Computed values

1. La2Bi (I4/mmm): r2SCAN+rVV10 mean atomic volume 33.9 Å3/atom
2. LaAc₃Ni₂Pd₂ (Pmm2): DFT (PBEsol) mean atomic volume 25.0 Å3/atom
3. Rb₂Ge₂O₅ (Cc): r2SCAN+rVV10 mean atomic volume 18.5 Å3/atom
4. MgCo₂B₂ (Fddd): r2SCAN meta-GGA mean atomic volume 10.7 Å3/atom
5. AcCrS₃ (R-3c): r2SCAN+rVV10 mean atomic volume 21.0 Å3/atom
6. RbCaBi (Pnma): r2SCAN meta-GGA mean atomic volume 39.9 Å3/atom
7. L21 Ni₂NbGa: r2SCAN meta-GGA mean atomic volume 13.1 Å3/atom
8. ZrTi2S6 (C2/m): r2SCAN meta-GGA mean atomic volume 21.5 Å3/atom
9. layered perovskite samarium dititanate: r2SCAN meta-GGA mean atomic volume 12.1 Å3/atom
10. rock salt titanium(II) oxide: r2SCAN meta-GGA mean atomic volume 9.9 Å3/atom [lab value: volume = 9.89 Å³/atom (diffraction)]
11. caesium iodate (R3m): r2SCAN meta-GGA mean atomic volume 20.6 Å3/atom [lab value: volume = 20.37 Å³/atom (296 K, diffraction)]
12. RbZn₄As₃ (P4/mmm): r2SCAN meta-GGA mean atomic volume 22.5 Å3/atom [lab value: volume = 22.52 Å³/atom (200 K, diffraction)]
13. Zr₄P₃Te (P-6m2): DFT (PBEsol) mean atomic volume 19.4 Å3/atom
14. LuTcB₄ (Cmmm): r2SCAN meta-GGA mean atomic volume 10.0 Å3/atom
15. TlGeCl3 (R-3): DFT (PBE) mean atomic volume 37.6 Å3/atom
16. Na6H2TeS (I-42m): r2SCAN+rVV10 mean atomic volume 19.1 Å3/atom